At the HSE level, Cd2SeTe (#156) shows a lattice parameter a of 4.492 Å, a c-axis lattice parameter of 7.350 Å, a ρ of 5.577 g/cm3 and a mean nearest-neighbour distance of 2.708 Å.

At the HSE level, MgCd2HgS4 (#121) shows a lattice parameter a of 5.827 Å, a c-axis lattice parameter of 11.72 Å, a ρ of 4.824 g/cm3 and a mean nearest-neighbour distance of 2.490 Å.

At the HSE level, anticotunnite Li2O ((100) biaxial strain, ε = +3%) shows a lattice parameter a of 5.003 Å, a lattice parameter b of 3.178 Å, a c-axis lattice parameter of 5.989 Å, a ρ of 2.084 g/cm3, a mean nearest-neighbour distance of 1.930 Å and a d_min(Li–first shell) of 1.925 Å. Experiment gives unstrained Li2O (Fm-3m) a density of 2013 kg/m³ (298 K).

At the r²SCAN level, orthorhombic Cu3Ge ((001) biaxial strain, ε = +2%) shows a lattice parameter a of 4.263 Å, a lattice parameter b of 5.341 Å, a c-axis lattice parameter of 4.430 Å, a ρ of 8.669 g/cm3, a mean nearest-neighbour distance of 2.552 Å and a d_min(Cu–first shell) of 2.542 Å. When Cu3Ge (Pmmn) is measured, a = 4.2 Å (on the paper's own axes).

According to r²SCAN, In5AsAlP7 (#160) ((0001) biaxial strain, ε = -1%) has a lattice parameter a of 4.150 Å, a c-axis lattice parameter of 67.98 Å, a ρ of 4.387 g/cm3, a mean nearest-neighbour distance of 2.473 Å, a d_min(As–first shell) of 2.326 Å and a maximum first-shell bond length around arsenic of 2.406 Å.

At the r²SCAN level, Cu2HgSnS2Se2 (#1) (4 GPa) shows a lattice parameter a of 6.793 Å, a lattice parameter b of 6.848 Å, a c-axis lattice parameter of 7.894 Å, a ρ of 6.385 g/cm3, a mean nearest-neighbour distance of 2.338 Å and a d_min(Sn–first shell) of 2.428 Å.

At the GGA-PBEsol level, Fe2In3 (#164) shows a lattice parameter a of 4.435 Å, a c-axis lattice parameter of 5.346 Å, a ρ of 8.319 g/cm3, a mean nearest-neighbour distance of 2.574 Å, a d_min(In–first shell) of 2.562 Å and a maximum first-shell bond length around indium of 3.255 Å.

At the r²SCAN level, TiNiZn5 (#123) ((001) biaxial strain, ε = +1.6%) shows a lattice parameter a of 4.147 Å, a c-axis lattice parameter of 5.960 Å, a ρ of 7.023 g/cm3, a mean nearest-neighbour distance of 2.505 Å, a d_min(Zn–first shell) of 2.433 Å and a maximum first-shell bond length around zinc of 2.932 Å.

At the r²SCAN level, Pt5LiAg2 (#139) ((001) biaxial strain, ε = +1.5%) shows a lattice parameter a of 3.970 Å, a c-axis lattice parameter of 15.64 Å, a ρ of 16.14 g/cm3, a mean nearest-neighbour distance of 2.719 Å, a d_min(Ag–first shell) of 2.807 Å and a maximum first-shell bond length around silver of 2.894 Å.

At the r²SCAN level, Ga5NAs4 (#44) shows a lattice parameter a of 3.854 Å, a lattice parameter b of 19.38 Å, a c-axis lattice parameter of 5.379 Å, a ρ of 5.476 g/cm3 and a mean nearest-neighbour distance of 2.261 Å.

At the r²SCAN level, In3Ga4SbAs6 (#8) ((001) biaxial strain, ε = +2%) shows a lattice parameter a of 18.70 Å, a lattice parameter b of 4.261 Å, a c-axis lattice parameter of 10.17 Å, a ρ of 5.306 g/cm3, a mean nearest-neighbour distance of 2.529 Å and a d_min(Ga–first shell) of 2.462 Å.

According to HSE06+D3, N (C2221) (at 0.5 GPa) (remark: doubtful: two programs disagree under rev-vdW-DF2) has a lattice parameter a of 3.971 Å, a c-axis lattice parameter of 6.440 Å and a relative volume variation of -8.491 %.